Calculated properties

When Pca2₁ HfO2 with 6.25% Ta on cation sites and 3.12% N on anion sites (zero stress, one Hf30Ta2O62N2 special quasirandom structure (SQS)) is calculated with hybrid DFT (HSE06) (remark: not checked against measurements), the a lattice parameter is 5.243 angstrom, the unit-cell parameter b is 5.024 angstrom and the c is 5.058 angstrom.
When BaPtSb (P-6m2) is calculated with DFT-PBEsol (remark: without dispersion, so weakly bound layers or chains may lie too far apart), the unit-cell parameter a is 4.542 angstrom and the lattice constant c is 4.832 angstrom. When it is measured, a = 4.535, c = 4.884 Å.
When wurtzite AlN with Sc on 41.7% of the cation sites, with the dopants filling adjacent basal planes in turn (stress-free, Al28Sc20N48 cell) is calculated with hybrid DFT (HSE06), the a lattice parameter is 3.272 angstrom and the c is 5.155 angstrom.
When Gd-doped wurtzite AlN with Gd on 33.3% of cation sites ((0001)-oriented film at -3% biaxial strain, single Al32Gd16N48 special quasirandom structure) is calculated with DFT (LDA) (remark: not checked against measurements), the a lattice parameter is 3.227 angstrom and the c is 5.340 angstrom.
We ran RPBE on LuPtP (P-6m2) (remark: the lattice has imaginary phonons at 295 K in one or more functionals) and found that its unit-cell parameter a is 4.121 angstrom and its lattice constant c is 3.856 angstrom.
We ran DFT-PBEsol on zinc blende Al0.75Sc0.25N doped with 4.17% Gd on the cation sites (zero stress, one Al34Sc12Gd2N48 special quasirandom structure (SQS)) (remark: not checked against measurements) and found that its a lattice parameter is 4.531 angstrom.
We ran DFT-PBEsol on rock salt AlN (cell relaxed to zero stress) and found that its a lattice parameter is 4.045 angstrom.
We ran hybrid DFT (HSE06) on N-doped Pca2₁ Hf0.5Zr0.5O2 with N substituting on 6.25% of the anion sublattice and compensating O vacancies on 3.12% of O sites (zero stress, one Hf16Zr16O58N4 special quasirandom structure (SQS)) (remark: not checked against measurements) and found that its a lattice parameter is 5.217 angstrom, its unit-cell parameter b is 5.068 angstrom and its c is 5.086 angstrom.
When rutile TiO2 with 2 O replaced by N, plus 1 O vacancy, per 8 formula units (stress-free Imm2 phase, lowest-energy configuration sampled, parent rutile axes ordered a ≤ b) is calculated with DFT-PBEsol (remark: not checked against measurements), the unit cell parameter a is 4.615 angstrom, the b lattice parameter is 4.615 angstrom, the lattice constant c is 2.983 angstrom, the V per formula unit is 31.75 Å3 and the largest departure of a unit-cell angle from 90° is 2.0 deg.
When layered hexagonal Al0.83Sc0.17N doped with 16.7 cat% La, held flat (zero stress, one Al32Sc8La8N48 special quasirandom structure (SQS)) is calculated with DFT-PBEsol (remark: not checked against measurements), the a lattice parameter is 3.531 angstrom and the c is 4.483 angstrom.
We ran DFT (LDA) on wurtzite AlN with In on 33.3% of the cation sites ((0001) film at +1% biaxial strain, one quasi-random Al32In16N48 cell) (remark: not checked against measurements) and found that its a lattice parameter is 3.252 angstrom and its c is 5.162 angstrom.
We ran r2SCAN+rVV10 on NaCl-type AlN with 8.33% Mg and 4.17% Ta substitution on the cation sublattice (zero stress, one Al42Mg4Ta2N48 special quasirandom structure (SQS)) (remark: not checked against measurements) and found that its a lattice parameter is 4.082 angstrom.
When the Ruddlesden–Popper (RP) compound Sr3Zr2O7 (Cmc21, zero stress, ideal RP cell axes, a ≤ b) is calculated with r2SCAN+rVV10, the unit cell parameter a is 4.108 angstrom, the b lattice parameter is 4.108 angstrom, the lattice constant c is 20.886 angstrom and the V per formula unit is 176.21 Å3.
We ran r2SCAN+rVV10 on rutile TiO2 with 2 Ti replaced by In and 1 oxygen vacancy in a supercell of 12 formula units (most favorable arrangement found, cell and ions relaxed, space group Pm, axes referred to ideal rutile, a ≤ b) (remark: not checked against measurements; the rutile cell can't hold a distortion that may lower it) and found that its unit cell parameter a is 4.640 angstrom, its b lattice parameter is 4.640 angstrom, its lattice constant c is 3.043 angstrom, its V per formula unit is 32.72 Å3 and its largest departure of a unit-cell angle from 90° is 2.6 deg.
We ran DFT-PBEsol on iridium ditelluride (P-3m1) (remark: without dispersion, so weakly bound layers or chains may lie too far apart) and found that its unit-cell parameter a is 3.937 angstrom and its lattice constant c is 5.330 angstrom. As measured, it has a = 3.93 Å (CdI2 type).
We ran DFT (r2SCAN) on CsCl-type LiHg (Pm-3m) and found that its unit-cell parameter a is 3.297 angstrom. Experiment gives it a = 3.286 Å (B2).
We ran r2SCAN+rVV10 on polar orthorhombic (Pca21) Hf0.5Zr0.5O2 with Y on 12.5% of the cation sites and compensating vacancies on 3.12% of the O sites (stress-free, one quasi-random Hf14Zr14Y4O62 cell) and found that its a lattice parameter is 5.255 angstrom, its unit-cell parameter b is 5.079 angstrom and its c is 5.126 angstrom.
We ran DFT-PBEsol on rutile TiO2 ((110) film at +3% biaxial strain, space group Ima2, the ideal rutile cell's axes a ≤ b) (remark: not checked against measurements) and found that its unit cell parameter a is 4.627 angstrom, its b lattice parameter is 4.627 angstrom, its lattice constant c is 3.027 angstrom, its V per formula unit is 32.37 Å3 and its largest departure of a unit-cell angle from 90° is 2.6 deg.
We ran DFT-PBEsol on NaCl-type Al0.67Sc0.33N with B substituting 2.08% of the cations (zero stress, one Al31Sc16BN48 special quasirandom structure (SQS)) (remark: not checked against measurements) and found that its a lattice parameter is 4.214 angstrom.
We ran DFT-PBEsol on polar o-phase ZrO2 (Pca2_1) doped with Al on 6.25% of cation sites, with 1.56% of the O sites vacant for charge compensation and a further 3.12% vacant uncompensated (zero stress, one Zr30Al2O61 special quasirandom structure (SQS)) (remark: not checked against measurements) and found that its a lattice parameter is 5.229 angstrom, its unit-cell parameter b is 5.025 angstrom and its c is 5.034 angstrom.
We ran DFT (LDA) on perovskite-structured NaNbO3 (R3c phase, no external stress, a ≤ b ≤ c in pseudocubic notation) (remark: this method missed its lab check; functionals give different space groups) and found that its unit cell parameter a is 3.865 angstrom, its b lattice parameter is 3.865 angstrom, its lattice constant c is 3.865 angstrom and its V per formula unit is 57.70 Å3.
We ran hybrid DFT (HSE06) on wurtzite AlN with Be on 2.08% of the cation sites and O on 2.08% of the anion sites (zero stress, one Al47BeN47O special quasirandom structure (SQS)) (remark: not checked against measurements) and found that its a lattice parameter is 3.102 angstrom and its c is 4.957 angstrom.
We ran DFT (r2SCAN) on Hf0.5Zr0.5O2:Ca (Pca2₁, 6.25% cation-site substitution, 3.12% of O sites vacant for charge balance) ((001)-oriented film at -2% biaxial strain, single Hf15Zr15Ca2O62 special quasirandom structure) (remark: not checked against measurements) and found that its a lattice parameter is 5.167 angstrom, its unit-cell parameter b is 4.955 angstrom and its c is 5.187 angstrom.
We ran r2SCAN+rVV10 on perovskite-phase SrTiO3 with Ba occupying 1 of the Sr sites in 4 formula units ((001) film at +3% biaxial strain, space group Pmm2, pseudocubic axes a ≤ b) (remark: not checked against measurements; for one orientation of the dopants; its symmetry isn't settled) and found that its unit cell parameter a is 4.042 angstrom, its b lattice parameter is 4.042 angstrom, its lattice constant c is 3.843 angstrom, its V per formula unit is 62.78 Å3 and its mean metal–anion–metal bridging angle between octahedra is 170.6 deg.
When B33 HfNi (axes a < c < b) is calculated with RPBE, the unit-cell parameter a is 3.283 angstrom, the b-axis lattice constant is 9.911 angstrom and the lattice constant c is 4.124 angstrom. Experiment gives it a = 3.22, b = 9.82, c = 4.12 Å (cell quoted from ICSD entry 638689, on the paper's own axes).
We ran hybrid DFT (HSE06) on wurtzite GaN alloyed with Li and Nb at 4.17% and 4.17% of the cation sites, respectively (zero stress, one Ga44Li2Nb2N48 special quasirandom structure (SQS)) (remark: not checked against measurements) and found that its a lattice parameter is 3.201 angstrom and its c is 5.182 angstrom.
We ran DFT-PBEsol on HfO2:La (Pca2₁, 18.8% cation-site substitution, 4.69% of O sites vacant for charge balance) (zero stress, one Hf26La6O61 special quasirandom structure (SQS)) (remark: not checked against measurements; the polar phase is strongly distorted) and found that its a lattice parameter is 5.261 angstrom, its unit-cell parameter b is 5.162 angstrom and its c is 5.163 angstrom.
When polar orthorhombic HfO2 with Ce substituting for 12.5% of the cations ((111)-oriented film at +2% biaxial strain, single Hf28Ce4O64 special quasirandom structure) is calculated with DFT (LDA) (remark: not checked against measurements), the a lattice parameter is 5.259 angstrom, the unit-cell parameter b is 5.077 angstrom and the c is 5.095 angstrom.
When polar orthorhombic (Pca21) Hf0.5Zr0.5O2 with Ga on 6.25% of the cation sites and F on 3.12% of the anion sites (stress-free, one quasi-random Hf15Zr15Ga2O62F2 cell) is calculated with DFT (LDA) (remark: not checked against measurements), the a lattice parameter is 5.204 angstrom, the unit-cell parameter b is 4.986 angstrom and the c is 5.008 angstrom.
When perovskite CaTiO3 with 2 La for Ca and 2 Sc for Ti in 8 formula units (one quasi-random cell, stress-free, space group P1, pseudocubic axes a ≤ b ≤ c) is calculated with DFT-PBEsol (remark: not checked against measurements), the unit cell parameter a is 3.861 angstrom, the b lattice parameter is 3.866 angstrom, the lattice constant c is 3.882 angstrom and the V per formula unit is 57.95 Å3.
We ran DFT-PBEsol on zinc blende AlN doped with 4.17% La on the cation sites (zero stress, one Al46La2N48 special quasirandom structure (SQS)) (remark: not checked against measurements) and found that its a lattice parameter is 4.424 angstrom.
We ran DFT (LDA) on layered hexagonal Ga0.75Sc0.25N doped with 2.08 cat% In, held flat (zero stress, one Ga35Sc12InN48 special quasirandom structure (SQS)) (remark: not checked against measurements) and found that its a lattice parameter is 3.396 angstrom and its c is 4.532 angstrom.